Sn5SSe4 [I4/mmm, no. 139] / HSE06 / elastic constant C44 18.44 GPa / Poisson's ratio (Hill average) 0.257 / longitudinal speed of sound in a polycrystal 4.009 km/s / transverse speed of sound in a polycrystal 2.293 km/s / elastic Debye temperature 254.0 K
Al5InP3N3 [P3m1, no. 156] / PET-MAD-S 1.6 (machine-learned potential) (remark: without LO-TO splitting) / highest zone-center phonon 737 cm⁻¹
Al5In2As4P3 [R3m, no. 160] / r2SCAN / lowest optical phonon at the zone centre (negative if imaginary) 35.44 cm⁻¹ / mean electronic relative permittivity 8.496 / long-wavelength refractive index (mean over directions) 2.915
tetragonal STO [I4/mcm, no. 140] / PET-MAD-S 1.6 (machine-learned potential) / volume 11.9 Å³ per atom; vs observed: volume 11.84 Å³/atom (diffraction)